Computed values

Calculations on CrIr3 (Pm-3m) (no spin) with PBE yield a bulk modulus B0 of 332 GPa.
With r2SCAN, we obtain for MgVO2 (R-3m) a volume per atom of 9.5 Å³ per atom.
With rev-vdW-DF2, we obtain for BSF (Cm) a formation energy of -1.46 eV/atom.
Calculations on LaRu3C (Pm-3m) with PBE yield a density of 10.00 g/cm³, a formation energy with respect to competing phases of 112 meV per atom, a cohesive energy of 6.49 eV/atom and a Fermi-level density of states of 0.55 per eV per atom.
Calculations on LaNiIn (P-62m) with r2SCAN yield a magnetization M of 0.00 μB per atom.
Calculations on KTcTlH9 (P3m1) with r2SCAN yield a magnetization M of 0.00 μB per atom.
With r2SCAN, we obtain for FeS (I-4m2) a volume per atom of 18.8 Å³ per atom. Experimentally, FeS (P-62c) has a volume of 15.10 Å³/atom (diffraction).
With r2SCAN+rVV10, we obtain for BaBe(OH)4 (I4cm) a density of 3.61 g/cm³, a formation energy with respect to competing phases of 40 meV per atom and a cohesive energy of 4.58 eV/atom.
Calculations on MgPSe3 (R-3) with HSE06 yield a computed bandgap energy of 3.01 eV.
Calculations on LaBC5 (C222_1) with PET-OMat, Reuss's bound at 300 K (on a structure that the potential relaxed and DFT didn't) yield a bulk modulus in the Reuss approximation at room temperature computed with a machine-learned force field of 109 GPa.
With r2SCAN+U, we obtain for K2CoCl2F4 (C2/m) a density of 2.83 g/cm³ and a formation energy with respect to competing phases of 127 meV per atom.
With r2SCAN, we obtain for Ba3PbBr8 (I4/mmm) a volume per atom of 37.1 Å³ per atom.
Calculations on NaB2CN (Pmc2_1) with r2SCAN yield a density of 2.22 g/cm³, a formation energy with respect to competing phases of -9 meV per atom and a cohesive energy of 5.84 eV/atom.
Calculations on HfMnSi (P-62m) with r2SCAN yield a maximum local magnetic moment of 3.11 μ_B, a saturation magnetisation μ_0M_s of 0.65 T, an absolute spin polarisation at the Fermi level of 52 % and a FM stabilisation energy against the most favourable competing order of 81.5 meV per magnetic atom.
Calculations on K2Na2Zn3F10 (I4/mmm) with HSE06 yield a computed bandgap energy of 6.40 eV.
With G0W0 with the Bethe-Salpeter equation (from r2SCAN), we obtain for Sr12(O2)13 (P-1) a computed optical bandgap at the G0W0/BSE level of 0.65 eV, a lowest direct exciton energy (G0W0+BSE) of 0.65 eV and a first singlet exciton binding energy using G0W0 levels of 2.67 eV.